DFT results

With r2SCAN, we obtain for rhombohedral sodium azide (NaN3) (R-3m) (pressurized to 2.5 GPa) an a of 3.453 Å, a lattice parameter c of 15.24 Å, a D_calc of 2.059 g cm⁻³, a mean nearest-neighbour distance of 1.486 Å, a shortest N nearest-neighbour distance of 1.177 Å and a maximum distance from N to its first-shell neighbors of 1.177 Å. As measured, NaN3 (F5_1, trigonal, R-3m) at ambient pressure has a = 3.646, c = 15.214 Å. As measured, NaN3 (hexagonal, R-3m) at ambient pressure has a density of 1.846 g/cm³ (293 K).
With PBEsol, we obtain for trigonal GaBPSb (P3m1) (biaxially strained by +1.5% in the (0001) plane) an a of 3.793 Å, a lattice parameter c of 6.242 Å, a D_calc of 4.981 g cm⁻³, a mean nearest-neighbour distance of 2.161 Å, a shortest B nearest-neighbour distance of 1.986 Å and a maximum distance from B to its first-shell neighbors of 1.986 Å.
Calculations on cubic barium chloride (pressurized to 6 GPa) with PBEsol yield an a of 6.934 Å, a D_calc of 4.148 g cm⁻³, a mean nearest-neighbour distance of 3.003 Å, a shortest Cl nearest-neighbour distance of 3.003 Å, a maximum distance from Cl to its first-shell neighbors of 3.003 Å and a ΔV/V0 of -12.23 %. When BaCl2 (fluorite, Fm-3m) at ambient pressure is measured, a = 7.311 Å. When BaCl2 (α, monoclinic) at ambient pressure is measured, the density is 3.856 g/cm³ (297 K).
Calculations on tetragonal B3N2As (I-4m2) (biaxially strained by +0.8% in the (001) plane) with PBEsol yield an a of 2.853 Å, a lattice parameter c of 12.08 Å, a D_calc of 4.572 g cm⁻³, a mean nearest-neighbour distance of 1.706 Å, a shortest As nearest-neighbour distance of 1.954 Å and a maximum distance from As to its first-shell neighbors of 1.954 Å.
Calculations on YAlN2 (P3m1) (+1% biaxial strain in the (0001) plane) with PBEsol yield an a of 3.494 Å, a lattice parameter c of 5.377 Å, a D_calc of 4.203 g cm⁻³, a mean nearest-neighbour distance of 1.982 Å, a shortest Y nearest-neighbour distance of 2.144 Å and a maximum distance from Y to its first-shell neighbors of 2.330 Å.
Calculations on α-magnesium antimonide (pressurized to 1 GPa) with PBEsol yield an a of 4.525 Å, a lattice parameter c of 7.125 Å, a D_calc of 4.158 g cm⁻³, a mean nearest-neighbour distance of 2.859 Å, a shortest Mg nearest-neighbour distance of 2.810 Å and a maximum distance from Mg to its first-shell neighbors of 3.222 Å. Experiment gives Mg3Sb2 (P-3m1) at ambient pressure a = 4.55, c = 7.22 Å (powder X-ray diffraction). Experiment gives Mg3Sb2 (hexagonal, P-3m1) at ambient pressure a density of 4 g/cm³.
Calculations on Al2PSb (P3m1) with PBEsol yield an a of 4.095 Å, a lattice parameter c of 6.772 Å, a D_calc of 3.490 g cm⁻³, a mean nearest-neighbour distance of 2.452 Å, a shortest Al nearest-neighbour distance of 2.379 Å and a maximum distance from Al to its first-shell neighbors of 2.663 Å.
With PBEsol, we obtain for cubic zinc telluride an a of 6.064 Å, a D_calc of 5.747 g cm⁻³, a mean nearest-neighbour distance of 2.626 Å, a shortest Te nearest-neighbour distance of 2.626 Å and a maximum distance from Te to its first-shell neighbors of 2.626 Å. In the lab, ZnTe (F-43m) shows a = 6.1 Å (bulk) and a density of 5.7 g/cm³ (zincblende).
With PBEsol, we obtain for tetragonal lanthanum fluorosulfide (LaSF) (P4/nmm) an a of 4.001 Å, a lattice parameter c of 6.898 Å, a D_calc of 5.712 g cm⁻³, a mean nearest-neighbour distance of 2.668 Å, a shortest F nearest-neighbour distance of 2.555 Å and a maximum distance from F to its first-shell neighbors of 3.135 Å. In experiments on it, a = 4.024 Å (PbFCl type, X-ray powder diffraction) and the density is 5.581 g/cm³ (tetragonal PbFCl type, X-ray density).
With PBEsol, we obtain for rocksalt rubidium chloride an a of 6.542 Å, a D_calc of 2.869 g cm⁻³, a mean nearest-neighbour distance of 3.271 Å, a shortest Rb nearest-neighbour distance of 3.271 Å and a maximum distance from Rb to its first-shell neighbors of 3.271 Å. Experimentally, it has a = 6.57 Å (NaCl structure) and a density of 2.8 g/cm³ (cubic, given as specific gravity).
With PBEsol, we obtain for CsCl-type cobalt aluminide (pressurized to 15 GPa) an a of 2.760 Å, a D_calc of 6.784 g cm⁻³, a mean nearest-neighbour distance of 2.390 Å, a shortest Al nearest-neighbour distance of 2.390 Å, a maximum distance from Al to its first-shell neighbors of 2.390 Å and a ΔV/V0 of -6.497 %. In experiments on CoAl (CsCl type, Pm-3m) at ambient pressure, a = 2.85 Å. In experiments on CoAl (Pm-3m) at ambient pressure, the density is 6.07 g/cm³ (pycnometric).
Calculations on tetragonal ordered Hf0.5Ti0.5N (P4/nmm) with PBEsol yield an a of 3.100 Å, a lattice parameter c of 8.731 Å, a D_calc of 10.07 g cm⁻³ and a mean nearest-neighbour distance of 2.102 Å.
Calculations on tetragonal NaAlSi (sodium aluminum silicide) (P4/nmm) with PBEsol yield an a of 4.106 Å, a lattice parameter c of 7.302 Å, a D_calc of 2.106 g cm⁻³ and a mean nearest-neighbour distance of 2.745 Å. In the lab, it shows a = 4.122, c = 7.363 Å (anti-PbFCl type, tetragonal, XRD).
Calculations on gamma titanium aluminide (pressurized to 5 GPa) with PBEsol yield an a of 2.759 Å, a lattice parameter c of 3.989 Å, a D_calc of 4.094 g cm⁻³, a mean nearest-neighbour distance of 2.759 Å, a shortest Al nearest-neighbour distance of 2.759 Å and a maximum distance from Al to its first-shell neighbors of 2.790 Å. In the lab, TiAl (L1_0, P4/mmm) at ambient pressure shows a density of 3.89 g/cm³. In the lab, TiAl (tetragonal P4/mmm) shows a = 2.831, c = 4.067 Å (phase in multiphase Ta-doped Ti-Al alloy, XRD Rietveld refinement).
With PBEsol, we obtain for wurtzite AlN (P63mc) (+2% biaxial strain in the (0001) plane) an a of 3.183 Å, a lattice parameter c of 4.930 Å, a D_calc of 3.146 g cm⁻³, a mean nearest-neighbour distance of 1.914 Å, a shortest Al nearest-neighbour distance of 1.914 Å and a maximum distance from Al to its first-shell neighbors of 1.919 Å. Measurements on unstrained AlN (P63mc) find a density of 3.24 g/cm³. Measurements on unstrained AlN (wurtzite, P63mc) find a = 3.11, c = 4.98 Å (300 K).
With PBEsol, we obtain for alpha-quartz BeF2 (P3121) (remark: doubtful) an a of 4.744 Å. Measurements on BeF2 (P3121) find a = 4.739, c = 5.188 Å (single crystal, 100 K, single-crystal X-ray diffraction).
Calculations on trigonal AlBaGeH (P3m1) (+0.8% [0001] uniaxial strain) with PBEsol yield an a of 4.323 Å, a lattice parameter c of 5.143 Å, a D_calc of 4.745 g cm⁻³, a mean nearest-neighbour distance of 2.149 Å, a shortest H nearest-neighbour distance of 1.743 Å and a maximum distance from H to its first-shell neighbors of 1.743 Å. Experimentally, unstrained AlBaGeH (P3m1) has a = 4.345 Å (powder diffraction).
Calculations on CrB-type nickel monoboride with PBEsol yield an a of 2.892 Å, a lattice parameter b of 7.306 Å, a lattice parameter c of 2.968 Å, a D_calc of 7.361 g cm⁻³ and a mean nearest-neighbour distance of 1.935 Å. In experiments on NiB (Cmcm), a = 2.925, b = 7.396, c = 2.966 Å (diffraction, on the paper's own axes) and the density is 7.17 g/cm³ (orthorhombic, theoretical density).
With PBEsol, we obtain for AlB2-type ZrB2 (P6/mmm) (at 10 GPa) an a of 3.117 Å, a lattice parameter c of 3.460 Å, a D_calc of 6.434 g cm⁻³, a mean nearest-neighbour distance of 2.032 Å, a shortest B nearest-neighbour distance of 1.800 Å and a maximum distance from B to its first-shell neighbors of 1.800 Å. Experiment gives ZrB2 (P6/mmm) at ambient pressure a density of 6.09 g/cm³ (X-ray density). Experiment gives ZrB2 (hexagonal, P6/mmm) at ambient pressure a = 3.169, c = 3.53 Å.
With PBEsol, we obtain for Nb2C (P-3m1) (at 6 GPa) an a of 3.085 Å, a lattice parameter c of 4.905 Å, a D_calc of 8.123 g cm⁻³, a mean nearest-neighbour distance of 2.167 Å, a shortest Nb nearest-neighbour distance of 2.167 Å and a maximum distance from Nb to its first-shell neighbors of 2.167 Å. Experiment gives Nb2C (Mo2C type, P-3m1) at ambient pressure a density of 7.85 g/cm³ (x-ray). Experiment gives Nb2C (Mo2C type, pseudohexagonal, P-3m1) at ambient pressure a = 3.128, c = 4.974 Å.
With r2SCAN, we obtain for cubic potassium tantalate (KTaO3) (Pm-3m) an a of 3.996 Å, a D_calc of 6.976 g cm⁻³, a mean nearest-neighbour distance of 2.163 Å, a shortest Ta nearest-neighbour distance of 1.998 Å and a maximum distance from Ta to its first-shell neighbors of 1.998 Å. In the lab, KTaO3 (Pm-3m) shows a = 3.988 Å (cubic perovskite) and a density of 7.013 g/cm³ (perovskite type, X-ray cell volume).
Calculations on rhombohedral zinc silicon nitride (ZnSiN2) (R3m) (biaxially strained by +1.5% in the (0001) plane) with PBE+D3(BJ) yield an a of 3.103 Å, a lattice parameter c of 15.48 Å, a D_calc of 4.687 g cm⁻³, a mean nearest-neighbour distance of 1.790 Å, a shortest Si nearest-neighbour distance of 1.657 Å and a maximum distance from Si to its first-shell neighbors of 1.657 Å.
Calculations on LiPt7 (Fm-3m) with PBEsol yield an a of 7.752 Å, a D_calc of 19.57 g cm⁻³ and a mean nearest-neighbour distance of 2.741 Å. In experiments on it, a = 7.725 Å (diffraction).
With PBEsol, we obtain for CrB-type niobium monoboride (Cmcm) an a of 3.277 Å, a lattice parameter b of 8.690 Å, a lattice parameter c of 3.152 Å, a D_calc of 7.674 g cm⁻³, a mean nearest-neighbour distance of 2.136 Å and a shortest B nearest-neighbour distance of 1.877 Å. Measurements on NbB (Cmcm) find a = 3.296, b = 8.722, c = 3.165 Å (polycrystal, 295 K, powder X-ray diffraction, on the paper's own axes) and a density of 7.5 g/cm³.
Calculations on NiAs-type SnPt with PBEsol yield an a of 4.123 Å, a lattice parameter c of 5.442 Å, a D_calc of 13.01 g cm⁻³ and a mean nearest-neighbour distance of 2.731 Å. In the lab, it shows a = 4.111, c = 5.446 Å (niggliite) and a density of 13.18 g/cm³ (niggliite, nickeline group).
Calculations on wurtzite zinc sulfide (pressurized to 2.5 GPa) with PBEsol yield an a of 3.745 Å, a lattice parameter c of 6.154 Å, a D_calc of 4.330 g cm⁻³, a mean nearest-neighbour distance of 2.297 Å, a shortest S nearest-neighbour distance of 2.297 Å and a maximum distance from S to its first-shell neighbors of 2.300 Å. When ZnS (wurtzite 2H, P63mc) at ambient pressure is measured, the density is 4.09 g/cm³ (X-ray density). When ZnS (α, P63mc) at ambient pressure is measured, a = 3.81, c = 6.26 Å (300 K).
With PBEsol, we obtain for wurtzite magnesium selenide (pressurized to 1.5 GPa) an a of 4.181 Å, a lattice parameter c of 6.706 Å, a D_calc of 3.378 g cm⁻³, a mean nearest-neighbour distance of 2.544 Å, a shortest Se nearest-neighbour distance of 2.544 Å and a maximum distance from Se to its first-shell neighbors of 2.551 Å. In the lab, MgSe (hexagonal, P63mc) at ambient pressure shows a = 4.145, c = 6.723 Å. In the lab, MgSe (phase not stated) at ambient pressure shows a density of 4.21 g/cm³.
With PBEsol, we obtain for orthorhombic lithium metasilicate (Li2SiO3) (Cmc21) an a of 9.391 Å, a lattice parameter b of 5.383 Å, a lattice parameter c of 4.666 Å, a D_calc of 2.534 g cm⁻³ and a mean nearest-neighbour distance of 1.726 Å. When it is measured, a = 9.36, b = 5.395, c = 4.675 Å (diffraction, on the paper's own axes) and the density is 2.52 g/cm³ (298 K).
Calculations on Cu3Au-type Ir3Hf with PBEsol yield an a of 3.923 Å, a D_calc of 20.76 g cm⁻³, a mean nearest-neighbour distance of 2.774 Å, a shortest Ir nearest-neighbour distance of 2.774 Å and a maximum distance from Ir to its first-shell neighbors of 2.774 Å. Experiment gives it a = 3.933 Å.
Calculations on Heusler GaNi2Zr (Fm-3m) with PBEsol yield an a of 6.033 Å, a D_calc of 8.419 g cm⁻³ and a mean nearest-neighbour distance of 2.612 Å. As measured, it has a = 6.098 Å (L2_1 Heusler, polycrystal, 300 K, powder XRD Rietveld).
With PBEsol, we obtain for CoCuAl3 (P3m1) an a of 4.037 Å, a lattice parameter c of 4.895 Å, a D_calc of 4.889 g cm⁻³ and a mean nearest-neighbour distance of 2.411 Å.
Calculations on half-Heusler PdTiGe (pressurized to 5 GPa) with PBEsol yield an a of 5.824 Å, a D_calc of 7.630 g cm⁻³, a mean nearest-neighbour distance of 2.522 Å, a shortest Pd nearest-neighbour distance of 2.522 Å, a maximum distance from Pd to its first-shell neighbors of 2.522 Å and a ΔV/V0 of -3.087 %.